rock salt indium monotelluride by PET-OMat-S (machine-learned potential) -> atomic volume 31.1 Å³ per atom [experiment: volume 29.22 Å³/atom (diffraction)]
CeNi$_2$Ge$_2$ (space group I4/mmm) by AM05 -> atomic volume 16.0 Å³ per atom
La$_2$Ni$_2$In (space group P4/mbm) by GGA-PBE -> atomic volume 22.8 Å³ per atom
Ge$_2$BiSbTe$_5$ (space group R3m) by rVV10 -> atomic volume 32.9 Å³ per atom
β′-AuZn by rVV10 -> atomic volume 16.6 Å³ per atom [experiment: volume 15.48 Å³/atom (diffraction)]
hexagonal cadmium sulfide, wurtzite input cell by PET-MAD-S 1.6 (machine-learned potential) -> atomic volume 25.4 Å³ per atom [experiment: volume 25.12 Å³/atom (diffraction)]
Zr2MoN3 (space group P-3m1) by SevenNet-0 (machine-learned potential) -> atomic volume 11.5 Å³ per atom
ordered Cd$_{1.5}$Mg$_{0.5}$SnO$_3$ (space group P4mm) by rVV10 -> atomic volume 16.9 Å³ per atom